compound, space group, system, theory, remark, volume [Å3/atom], observed
bismuth vanadium carbide BiVC2, No. 186, -2.4% biaxial strain in the (0001) plane, DFT-LDA, -, 16.0, -
InBP2, No. 115, +2% biaxial strain in the (001) plane, GGA-PBE, -, 18.5, -
tetradymite-type Sb2SeTe2, R-3m, +3% uniaxial strain along [11-20], PET-MAD-S 1.6+D3(BJ) (machine-learned potential), -, 31.3, "unstrained Sb2SeTe2 (R-3m): volume = 30.32 Å³/atom (302 K, diffraction)"
ε-In2S3, -, -, MACE-MPA-0 (machine-learned potential), -, 22.6, volume = 21.83 Å³/atom (diffraction)
HfMo2N3, P-6m2, +1.5% biaxial strain in the (10-10) plane, PET-OMat-S (machine-learned potential), -, 10.9, -
CuGaSeTe, P3m1, -, PET-MAD-S 1.6 (machine-learned potential), -, 24.7, -
SrBiSi2, P4/mmm, at 0.5 GPa, PET-OMat-S (machine-learned potential), -, 24.4, -
hcp Ru, P63/mmc, +0.5% biaxial strain in the (0001) plane, GFN1-xTB (tight binding), -, 14.2, unstrained Ru (P63/mmc): volume = 13.55 Å³/atom (diffraction)
tin silicide SnSi2, No. 164, -, PW91, -, 24.9, -
ordered Sn0.1Si0.4Ge0.5, No. 160, -, MACE-MPA-0 (machine-learned potential), -, 23.1, -
A15 Zr3Sn, Pm-3n, -, MACE-MPA-0 (machine-learned potential), -, 21.9, volume = 22.31 Å³/atom (diffraction)
Ge5C, No. 156, -, GFN1-xTB (tight binding), -, 20.6, -
intermetallic CrOsHgZn, No. 99, at 8 GPa, MACE-MPA-0 (machine-learned potential), -, 15.1, -
rubidium thallium bismuth oxide RbTlBi2O4, No. 5, +2% uniaxial strain along [100], MACE-MPA-0 (machine-learned potential), -, 23.7, -
zinc-blende HgSe, No. 216, +2.4% biaxial strain in the (111) plane, PBEsol+D3(BJ)-ATM, -, 28.7, unstrained HgSe (F-43m): volume = 27.98 Å³/atom (diffraction)
hafnium tungsten oxide HfWO5, No. 31, -, PET-OMAD-S (machine-learned potential), -, 14.1, -
cubic CsPbBr3, -, -1.5% biaxial strain in the (111) plane, GGA-PBEsol, -, 40.0, unstrained CsPbBr3 (Pm-3m): volume = 40.45 Å³/atom (diffraction)
barium aluminum hafnium oxide BaAl2HfO6, No. 123, -, GGA-PBE, -, 10.8, -
PdNi9Al2, P4/mmm, -, GGA-PBE, -, 11.6, -
ordered Si0.5Sn0.5, No. 186, -, DFT-LDA, -, 26.7, -
intermetallic Co3Cu3Sn2, No. 160, -, DFT-LDA, -, 13.9, -
NbPt6Si6, P6/mmm, at 10 GPa, CHGNet 0.3.0 (machine-learned potential), -, 14.8, -
strontium magnesium iron hydride SrMg2FeH8, No. 164, -, GGA-PBE, -, 9.6, -
ordered Cd0.5Hg0.25Zn0.25Se, No. 8, -1% biaxial strain in the (001) plane, Stillinger-Weber (force field), -, 26.2, -
ordered In0.5Ga0.5Sb, No. 166, -, PET-MAD-S 1.6 (machine-learned potential), -, 25.8, -
Hg2BiCl, R3m, at 0.5 GPa, GGA-PBE, -, 37.1, -
strontium copper arsenide SrCu4As2, No. 166, -, r2SCAN meta-GGA, -, 16.9, volume = 17.08 Å³/atom (diffraction)
6H-SiC, P63mc, started as P63mc, r2SCAN meta-GGA, -, 10.3, "volume = 10.36 Å³/atom (6-layer polytype, diffraction)"
intermetallic W2Mo, No. 164, -, EAM (force field), -, 15.9, -
B6N5P, No. 8, +1.2% biaxial strain in the (001) plane, GFN1-xTB (tight binding), -, 7.0, -
Cr3CuN, Pm-3m, -, GGA-PBE, "doubtful: a missing or small moment may come from starting with too little spin, or none", 10.8, -
intermetallic FePt3Ni2, No. 10, +0.8% biaxial strain in the (001) plane, GGA-PBEsol, -, 13.2, -